{"formula": "CaI2", "case": "nanosheet", "xc": "r2SCAN", "electron affinity [eV]": 2.66}
{"formula": "hexagonal CoCu", "sg": "P-6m2", "case": "(11-20) in-plane biaxial strain of -1.6%", "xc": "WC", "magnetic moment [μB/atom]": 0.83}
{"formula": "MoSe2", "case": "nanosheet", "xc": "HSE06", "calculated band gap [eV]": 2.06}
{"formula": "hexagonal WVSe2Te2", "sg": "P-6m2", "case": "at the lattice parameters of WMoSe2Te2", "xc": "PBE", "density of states within about 0.2 eV of the Fermi level [states/eV per atom]": 0.348, "spin polarisation near the Fermi level [%]": -14.09, "largest spin moment on one atom [μB]": 0.684}
{"formula": "trigonal Ag3In", "sg": "P-3m1", "xc": "PET-MAD-S 1.6 (machine-learned potential)", "volume [Å³/atom]": 18.9, "observed": "Ag3In (Pm-3m): volume 17.79 Å³/atom (diffraction)"}
{"formula": "tetragonal Ba2TiSnO6", "sg": "P4/mmm", "case": "(001) in-plane biaxial strain of -1.5%", "xc": "PET-OMat-S (machine-learned potential)", "volume [Å³/atom]": 13.6}
{"formula": "monoclinic CoPtNi2Si4", "sg": "Pm", "case": "-1% uniaxial strain parallel to [001]", "xc": "r2SCAN", "lattice constant a [Å]": 5.179, "lattice constant b [Å]": 3.389, "lattice constant c [Å]": 5.728, "density [g/cm³]": 7.990, "mean distance to the nearest neighbour [Å]": 2.292, "shortest distance from Ni to its first shell of neighbours [Å]": 2.235}
{"formula": "Ca2H3PO6", "sg": "P-62m", "xc": "SevenNet-0 (machine-learned potential)", "remark": "doubtful: the cell is unstable against strain in DFT", "elastic constant C11 [GPa]": 101.7, "elastic constant C12 [GPa]": 63.69, "elastic constant C13 [GPa]": 28.35, "elastic constant C33 [GPa]": 99.57, "elastic constant C44 [GPa]": 0.14}
{"formula": "rhombohedral Sb", "sg": "R-3m", "case": "+1% uniaxial strain parallel to [11-20]", "xc": "PBEsol", "volume [Å³/atom]": 29.6, "observed": "unstrained Sb (R-3m): volume 30.20 Å³/atom (diffraction)"}
{"formula": "tetragonal Ag3In4", "sg": "I4/mmm", "xc": "r2SCAN", "calculated band gap [eV]": 0.00}
{"formula": "Zn6SSe3Te2", "sg": "P3m1", "xc": "PET-OMat-S (machine-learned potential)", "volume [Å³/atom]": 25.0}
{"formula": "orthorhombic MgSeO4", "sg": "Cmcm", "xc": "PBEsol+U", "calculated smallest direct gap [eV]": 2.426}